Calculated properties

- Sc2HfN3 (Immm): PET-OMAD-S (machine-learned potential) shear modulus (VRH average) 176.7 GPa, Young's modulus (Voigt–Reuss–Hill average) 414.4 GPa, ν<sub>H</sub> 0.173, polycrystalline longitudinal elastic wave velocity v<sub>l</sub> 7.616 km s⁻¹, polycrystalline shear wave velocity 4.790 km s⁻¹, θ<sub>D</sub> from the mean sound velocity 702.5 K
- CoPdNi<sub>2</sub> (R3m), +1.2% (0001) biaxial strain: r²SCAN ε<sub>zz</sub> (z normal to the (0001) plane) -0.895 %
- HfGeSe<sub>4</sub> (I4<sub>1</sub>/a): HISS (remark: doubtful) computed band gap 0.31 eV
- K<sub>2</sub>ZnGeCl<sub>6</sub> (R3): PET-OMAD-S (machine-learned potential) (remark: without LO-TO splitting) highest phonon wavenumber at q = 0 (without LO–TO splitting) 342 cm⁻¹
- AlBP<sub>2</sub> (R3m), external pressure of 8 GPa: HSE computed min. direct gap 2.510 eV
- Rb<sub>2</sub>SeF<sub>4</sub>Br<sub>2</sub> (I4/mmm): GGA-PBEsol shear modulus (VRH average) 4.41 GPa, Young's modulus (Voigt–Reuss–Hill average) 12.05 GPa, c<sub>11</sub> 25.81 GPa, c<sub>12</sub> 8.43 GPa, c<sub>13</sub> 11.05 GPa
- BaTi2N3 (Immm), on the lattice of CaTi2N3: GGA-PBEsol electron-phonon coupling parameter 0.270, 300 K electron mean free path 9.640 nm
- CTe2 (Pa-3), at 3 GPa: HSE06+D3(BJ) computed min. direct gap 1.063 eV
- Sc<sub>3</sub>MoRu<sub>2</sub> (P4/mmm): rMS-RPBEl enthalpy of formation -0.17 eV per atom
- A15 Cr<sub>3</sub>Pt, external pressure of 6 GPa: optB86b-vdW computed band gap 0.00 eV
- PbSe2 (I4/mcm), +1.5% biaxial strain in the (001) plane, other dimensions held: GGA-PBEsol minimum optical phonon frequency ω<sub>min</sub> at the Γ point (imaginary modes negative) -46.57 cm⁻¹
- CsLiMnTe2 (I-4m2), +0.8% biaxial strain in the (001) plane: GW (G₀W₀@r2SCAN) (remark: not the ground state) computed band gap 2.96 eV
- GaAlN<sub>2</sub> (P-4m2): mBJ computed min. direct gap 3.828 eV
- Nb<sub>6</sub>RhAu (Pm-3): rSCAN electronic DOS in a window of about ±0.2 eV centered on the Fermi energy 0.932 states/eV per atom
- Cd<sub>3</sub>HgO<sub>4</sub> (P2/m): rVV10 enthalpy of formation -0.96 eV per atom
- BiNbO<sub>4</sub> (I4<sub>1</sub>/a): r²SCAN mean atomic volume 13.4 Å^3/atom; vs expt.: BiNbO4 (P-1): volume = 13.55 Å³/atom (diffraction)
- MgLa2ZrO6 (R-3): r²SCAN mean atomic volume 13.2 Å^3/atom
- IrNiSn4 (P4/mmm): HSE computed band gap 0.00 eV
- MgTiF6 (C2/m): DFT-LDA enthalpy of formation -3.72 eV per atom
- NbRu<sub>3</sub> (P6<sub>3</sub>/mmc): SevenNet-0 (machine-learned potential) enthalpy of formation -0.15 eV per atom
- CaIn<sub>3</sub> (Pm-3m): PET-OMat-S (machine-learned potential) (remark: without LO-TO splitting) highest phonon wavenumber at q = 0 (without LO–TO splitting) 171 cm⁻¹
- TiMoRu3Co3 (P-4m2): SevenNet-0 (machine-learned potential) shear modulus (VRH average) 34.54 GPa, Young's modulus (Voigt–Reuss–Hill average) 98.54 GPa, c<sub>11</sub> 244.2 GPa, c<sub>12</sub> 214.1 GPa, c<sub>13</sub> 211.3 GPa, c<sub>33</sub> 244.1 GPa
- ZrMnCoSi (F-43m): r²SCAN mean atomic volume 13.0 Å^3/atom
- yavapaiite-type BaGeP<sub>2</sub>O<sub>8</sub>: GGA-PBEsol minimum optical phonon frequency ω<sub>min</sub> at the Γ point (imaginary modes negative) 70.66 cm⁻¹, isotropic average of the lattice thermal conductivity tensor at 300 K 2.688 W/(m·K), average lattice thermal conductivity of the isotopically pure crystal at 300 K 2.701 W/(m·K)
- SrAl<sub>2</sub>Te<sub>4</sub> (P4/nbm): AM05 enthalpy of formation -0.80 eV per atom
- trigonal BaSi2 (P-3m1), -2.4% uniaxial strain along [0001]: r²SCAN lattice constant a 4.073 Å, unit-cell edge length c 5.249 Å, mass density 4.260 g/cc, mean nearest-neighbour (NN) spacing 2.722 Å, d<sub>min</sub>(Ba–first shell) 3.297 Å, longest Ba–neighbour distance in the first coordination sphere 3.297 Å; vs expt.: BaSi2 (high-pressure form, EuGe2 type, P-3m1): density = 4.26 g/cm³; unstrained BaSi2 (P-3m1): a = 4.047, c = 5.33 Å (experimental value quoted from Evers)
- ZrPtSSe3 (P3m1): HSE06+D3(BJ) mean atomic volume 21.3 Å^3/atom
- Y<sub>2</sub>TeSeF<sub>2</sub> (C2/m), -0.5% (010) biaxial strain: DFT-LDA computed min. direct gap 0.894 eV
- LaIr<sub>2</sub>Ga<sub>2</sub> (I4/mmm): HSE mean atomic volume 18.8 Å^3/atom
- Ti<sub>2</sub>ZnGa<sub>3</sub> (R-3m): GGA-PBEsol ρ(300 K) 33.1 μΩ·cm
- In<sub>4</sub>GaPAs<sub>4</sub> (Imm2), ε_[010] = -0.8%, uniaxial: HISS computed min. direct gap 1.091 eV, strain-induced change in total energy 0.518 meV per atom, uniaxial stress (+ tensile, − compressive) -0.805 GPa
- Pb<sub>2</sub>ZnSe<sub>3</sub> (Cc): r²SCAN (remark: without LO-TO splitting) highest phonon wavenumber at q = 0 (without LO–TO splitting) 204 cm⁻¹